Calculated properties

[vdW-DF-cx] antiperovskite La₃InN, under biaxial strain of +4.5% in the (001) plane: volume = 28.0 Å³ per atom [observed: unstrained La3InN (Pm-3m): volume = 26.96 Å³/atom (diffraction)]
[PBEsol] Fe₄IrGa₅ (P4/mmm): lattice constant a = 2.898 Å, lattice constant c = 14.35 Å, density = 10.53 g/cm³, mean distance to the nearest neighbour = 2.488 Å
[CAM-B3LYP] PbAl₂HfO₆ (Amm2): theoretical band gap = 7.84 eV
[r2SCAN+D3(BJ)] Bi₂SSe₂ (C2/m), under an applied pressure of 0.5 GPa: theoretical band gap = 1.22 eV
[LDA] ordered In₀.₂Al₀.₈Sb₀.₈As₀.₂ (I-4): mean electron mass = 0.35 electron masses
[PBEsol+DMFT] Mg₃Cu₂O₅ (Immm): largest lasting moment of a d shell in the paramagnet = 0.718 μB, largest instantaneous moment of a d shell = 0.896 μB
[PBEsol] Li₂CuTaSe₂S₂ (Fmm2) (remark: doubtful): hole mass (harmonic mean over directions) = 1.108 m_e
[PBEsol] LiFeHfSnO6 (R3) (remark: not the ground state): largest spin moment on one atom = 3.987 μB